compound  symmetry  case  theory  result  experiment
4H-silicon carbide  P6₃mc, no. 186  temperature: 300  r2SCAN  κL along the highest-κ direction at 300 K (r2SCAN, BTE) 426.13 W m⁻¹ K⁻¹; r2SCAN-BTE orientationally averaged lattice thermal conductivity at 300 K in the isotopically pure limit 446.82 W m⁻¹ K⁻¹; four-phonon scattering rate of heat-carrying phonons normalized to their total rate at 300 K (Boltzmann equation, r2SCAN functional) 1.1 %; thermal-conductivity-weighted median phonon mean free path at 300 K from r2SCAN BTE calculations 682.2 nm; lattice thermal conductivity κa at 300 K from r2SCAN BTE calculations 426.13 W m⁻¹ K⁻¹; b-axis lattice thermal conductivity at 300 K from the Boltzmann transport equation with r2SCAN 426.13 W m⁻¹ K⁻¹  thermal conductivity 4.8 W/(cm K), or 480 W/(m K) (4H, single crystal, 5e+15 carriers per cm³, in the basal plane, 298 K, n-type, steady-state temperature difference)
Cs4 S2 Se1 Te3  P1, no. 1  (001)-oriented surface  r2SCAN+rVV10  E_surf 0.25 J/m²  -
Mg1 S8 Sb1 Sc3 Zn1  Pmm2, no. 25  -  G₀W₀@r2SCAN, with spin-orbit coupling where it matters, at 300 K  DOS mass of holes mdh from G0W0 quasiparticle bands 2.49 mₑ  -
LiPd2Be15  P3m1  -  r2SCAN  E_f -0.20 eV atom⁻¹  -
cubic yttria  Ia3̄, no. 206  non-spin-polarized  vdW-DF-cx  crystallographic density Dx 5.08 g/cm³  Y2O3 (Ia-3): density 5.01 g/cm³ (298 K)
wurtzite-derived Mg₂PN₃  -  -  HSE06  theoretical electronic band gap 5.06 eV  band gap 5.0 eV (powder, diffuse reflectance)
Al2 Ga1 N3  Pnnm, no. 58  -  r2SCAN  theoretical electronic band gap 3.87 eV  Al2 Ga1 N3 (alloy, P63mc): band gap 4.87 eV (film, optical transmittance and reflectance)
BeAlAsTe  P63mc  (21-30) surface  r2SCAN  E_surf 0.68 J/m²  -
CoMnO3  R-3  -  r2SCAN+U  largest site-resolved magnetic moment 2.58 Bohr magnetons; saturation magnetic polarisation Js 0.00 T; min(E_non-FM) − EFM -52 meV per magnetic atom  saturation magnetisation 0.161 T (ilmenite, 298 K)
Ge2Te3  P63/mcm  no spin  r2SCAN+rVV10  theoretical electronic band gap 0.61 eV  -
barium manganese arsenide  I4/mmm, no. 139  -  r2SCAN  volume 23.4 Å³ per atom  -
Ga3 Pt5  Cmmm, no. 65  -  r2SCAN  crystallographic density Dx 16.53 g/cm³; formation energy ΔEcp relative to the most competing phases 25 meV/atom; cohesion energy 5.18 eV atom⁻¹; DOS at the Fermi level 0.34 per eV per atom  -
Na10Cu5Ti4GeO20  C2/m  -  r2SCAN+U  theoretical electronic band gap 1.64 eV  -
B4 Lu1 W1  Pbam, no. 55  -  HSE06  theoretical smallest direct band-gap energy Eg,dir 0.57 eV  -
aluminum monosulfide  R3m, no. 160  -  HSE06+D3  E_f -0.97 eV atom⁻¹  -
LuBiB15C11N15H26Te3  P1  -  HSE06 with spin-orbit coupling  HSE06 overall share of conduction-band-edge spins along a single axis 50 %; Rashba contribution to the spin texture at the valence band edge (HSE06) 0.00 %  -
Fe1 Mo1 Ta2  Fm3̄m, no. 225  -  r2SCAN  volume 15.4 Å³ per atom  -
Ti7Ta  Amm2  -  r2SCAN  crystallographic density Dx 6.16 g/cm³; cohesion energy 5.04 eV atom⁻¹; DOS at the Fermi level 0.956 per eV per atom  -
Be1 Si3 V2  C222₁, no. 20  -  r2SCAN  crystallographic density Dx 4.47 g/cm³; formation energy ΔEcp relative to the most competing phases 128 meV/atom; cohesion energy 4.86 eV atom⁻¹; DOS at the Fermi level 0.40 per eV per atom  -
In1 P1 S1  Pnma, no. 62  -  HSE06  theoretical electronic band gap 1.19 eV  -
K1 Se2 Ta1  P6₃/mmc, no. 194  -  HSE06  volume 22.4 Å³ per atom  -
SnAs2  Pnma  temperature: 300  Boltzmann equation in r2SCAN  average lattice thermal conductivity at 300 K from the Boltzmann transport equation with r2SCAN 8.32 W m⁻¹ K⁻¹; κ_lat along the lowest-conductivity axis (T = 300 K, r²SCAN) 2.85 W m⁻¹ K⁻¹; r2SCAN anisotropy ratio (max/min) of the lattice thermal conductivity κL at 300 K 6.3; r2SCAN average phonon linewidth-to-frequency ratio at 300 K 0.5 %; relative coherence contribution to the lattice thermal conductivity at 300 K (BTE, r2SCAN) 0.68 %  -
Sc3 Sr1 Te6  C2/m, no. 12  -  PBEsol  volume 32.9 Å³ per atom  -
Ni3 O4 Zn1  Pm3̄m, no. 221  temperature: 300, grain: 20  Boltzmann equation in r2SCAN+U  average phonon linewidth-to-frequency ratio at 300 K from the Boltzmann transport equation with r2SCAN+U 2.13 %; relative contribution of phonon coherences to the lattice thermal conductivity at 300 K (BTE, r2SCAN+U) 1.58 %  -